Computed values

At the r²SCAN+D4 level, magnesium cadmium selenide (MgCdSe2) [P-4m2] shows a theoretical band gap of 1.94 eV.

At the GW (G0W0 from PBEsol) level, Ca2TlInBr5Cl [P1] shows a theoretical band gap of 5.23 eV.

At the HSE06 level, ScWN3 [Ama2] shows a theoretical band gap of 2.16 eV.

According to HSE06, the Cr-Au compound CrAu2 [P6_3/mmc] (remark: not the ground state) has a theoretical band gap of 0.00 eV.

At the HSE06 level, the Hf-Rh-Au compound Hf2RhAu3 [P4mm] (uniaxially strained by -0.5% along [110]) shows a theoretical band gap of 0.00 eV.

At the r²SCAN+SOC level, the Sc-Zn-In compound Sc2ZnIn [P4/mmm] (+2.25% shear deformation between [100] and [001]) shows a theoretical band gap of 0.00 eV.

At the GW (G0W0 from HSE06) level, GaAl2P2As [P3m1] (under 1 GPa) shows a theoretical band gap of 2.24 eV.

According to r²SCAN+D3(BJ), CBrN [Pmmn] has a theoretical band gap of 5.40 eV.

According to HSE06, calcium zirconium nitride (CaZrN2) [R-3m] (under 1.5 GPa) has a theoretical band gap of 1.41 eV.

At the vdW-DF-C09 level, CaLaCuGa [F-43m] shows a theoretical band gap of 0.00 eV.

At the HSE12s level, the La-Cu compound La3Cu2 [Fmmm] shows a theoretical band gap of 0.00 eV.

At the evGW0@r²SCAN level, AlGaN2 [Pmc21] shows a theoretical band gap of 4.80 eV.

At the r²SCAN+SOC level, scandium telluride (Sc2Te) [I4/mmm] (-3% (001) biaxial strain) shows a theoretical band gap of 0.00 eV.

At the MN15-L level, gahnite (zinc aluminate) (-1.5% (001) biaxial strain) shows a theoretical band gap of 4.89 eV.

At the HSE06 level, indium gallium aluminum arsenide (In3Ga3AlAs7) [R3m] (cell parameters taken from In3Ga3AlSb7) shows a theoretical band gap of 0.00 eV.

According to HISS, Pd2Pt3Ag4 [Fmm2] has a theoretical band gap of 0.00 eV.

According to HSEsol, cadmium mercury magnesium sulfide (CdHgMg5S7) [R3m] has a theoretical band gap of 2.19 eV.

At the r²SCAN+D3(BJ) level, Zn2GeSiP4 [I-4] (on the lattice of Zn2GeSiAs4) shows a theoretical band gap of 1.36 eV.

According to B3PW91, Hg2Cd4SeTe5 [P3m1] has a theoretical band gap of 0.73 eV.

At the HSE06 level, scandium indium phosphide (Sc2InP) [C2/m] shows a theoretical band gap of 0.00 eV.

At the HSE06 level, silver cadmium aluminum telluride (AgCd2AlTe4) [I-42m] (under 1.5 GPa) shows a theoretical band gap of 1.89 eV.

According to DD-r²SCANH, KBr2 [R-3m] has a theoretical band gap of 3.97 eV.

At the SCAN+rVV10 level, SnGe2C5 [R3m] shows a theoretical band gap of 0.00 eV.

According to HSE06, chromium niobium carbide (CrNbC2) [Pmm2] has a theoretical band gap of 0.00 eV.

At the HSE06 level, yttrium sulfide [C2/m] shows a theoretical band gap of 2.60 eV. In experiments on Y2S3 (monoclinic, P21/m), the band gap is 2.58 eV.

According to HSE06, the Nb-Rh-Pt compound Nb3Rh2Pt [P4/mmm] has a theoretical band gap of 0.00 eV.

At the BEEF-vdW level, vacancy-ordered double perovskite cesium hexachlorotitanate shows a theoretical band gap of 2.22 eV. Experiment gives Cs2TiCl6 (Fm-3m) an optical gap of 2.54 eV (film, optical absorption onset).

At the sX-LDA level, As3BN4 [P-43m] shows a theoretical band gap of 0.00 eV.

According to PBEsol, the In-Cu-Sn compound InCu5Sn2 [Amm2] has a theoretical band gap of 0.00 eV.

At the M11 level, Rb4HCl3 [Cmmm] (at 6 GPa) shows a theoretical band gap of 9.55 eV.

At the DD-r²SCANH+SOC level, Zn5S2SeTe2 [Cm] (+2% (001) biaxial strain) shows a theoretical band gap of 2.20 eV.

According to PBEsol, FePTe [P2_1/c] has a theoretical band gap of 0.74 eV.